{"formula": "C₃SiV₆", "sg": "P2₁/m, no. 11", "case": "Vac_V⁰ (site 3 of 6), 40-atom supercell", "xc": "r2SCAN meta-GGA", "remark": "doubtful: the result may have an error that comes from the set-up or the analysis", "mean radial displacement of the defect's first coordination shell (positive outward) [Å]": 0.082}
{"formula": "Se₆Ti₂V", "sg": "C2/m, no. 12", "xc": "HSE06+D3(BJ)", "density of states within about 0.2 eV of the Fermi energy [states/eV per atom]": 0.182, "spin polarization ratio near the Fermi energy [%]": 26.01, "highest spin moment of any atom [μB]": 1.737}
{"formula": "3R-copper indium oxide", "case": "S_O, 6.25% S doping", "xc": "HSE06 hybrid DFT", "unit-cell parameter a [Å]": 3.342, "unit cell dimension c [Å]": 17.61, "average nearest-neighbor distance at the doped site [Å]": 2.004, "per-atom volume change ΔV/V0 [%]": 3.517}
{"formula": "HfS₉SeSn₄", "case": "V_S⁰ (site 2 of 9) in a sheet, 30-atom supercell", "xc": "r2SCAN meta-GGA", "ionization potential (IP) [eV]": 5.70}
{"formula": "Zr2In", "sg": "C2/m", "xc": "r2SCAN meta-GGA", "smallest interatomic separation [Å]": 3.079}
{"formula": "ScPO₄ (scandium(III) phosphate)", "sg": "Cmcm, no. 63", "experiment": "ScPO4 (I41/amd): optical gap = 7.5 eV (powder, exciton peak in VUV luminescence excitation spectrum)", "xc": "DD-RSH-CAM", "theoretical band gap [eV]": 7.75}
{"formula": "YCo2BGe", "case": "(100) film, about 7 Å thick (on the ordered crystal's own axes)", "xc": "r2SCAN meta-GGA", "density of states within about 0.2 eV of the Fermi energy [states/eV per atom]": 0.464}
{"formula": "ordered Zr₀.₄Ti₀.₆N(010) surface", "sg": "Immm, no. 71", "case": "8.8 Å thick film", "xc": "r2SCAN+SOC", "remark": "doubtful: it includes the strain energy of another functional's geometry", "E_surf [J/m^2]": 1.50}